Simulation summary

C2 F2 O4 Xe1 (C2/m, #12), at 1 GPa; HSE06+D3(BJ); calculated smallest direct gap: 5.447 eV
ilmenite-type zinc tin trioxide, +1% uniaxial strain along [0001]; PBE0@PBE; calculated smallest direct gap: 4.128 eV; vs experiment: unstrained ZnSnO3 (R-3): optical gap 3.7 eV (at an unstated temperature, by optical absorption)